Calculated properties

PBEsol predicts that Ge5SeSnTe5 in Cm, no. 8 (uniaxial strain ∥ [001]: -1.5%) has a volume of 26.1 Å³/atom.
OFR2 gives ZrV2N in P4/nmm a volume of 12.9 Å³/atom.
LDA gives CoMn2Sn in F-43m, no. 216 (at p = 15 GPa) a volume of 11.7 Å³/atom.
r²SCAN+rVV10 gives Ta6W5Ru in Immm a volume of 16.5 Å³/atom.
r2SCAN predicts that HgInPb in C2/m, no. 12 has a volume of 28.5 Å³/atom.
r2SCAN gives NiPdSc2 in P4/mmm, no. 123 a volume of 16.8 Å³/atom.
rev-vdW-DF2 predicts that yttrium oxybromide in R-3m, no. 166 has a volume of 20.9 Å³/atom.
rVV10 predicts that PtS6V2 in C2/m, no. 12 has a volume of 18.2 Å³/atom.
PBEsol predicts that Si2WZr2 in P4/mbm, no. 127 has a volume of 16.7 Å³/atom.
LDA predicts that carbon dioxide in Cmce, no. 64 (at p = 2 GPa) has a volume of 10.7 Å³/atom. As measured, CO2 (Pa-3) at ambient pressure has a volume of 14.82 Å³/atom (150 K, diffraction).
PET-OMat-S (machine-learned potential) gives SrFeAlSe4 in P4/nbm a volume of 27.5 Å³/atom.
r2SCAN gives Ir2Si2Zr in I4/mmm, no. 139 a volume of 15.5 Å³/atom.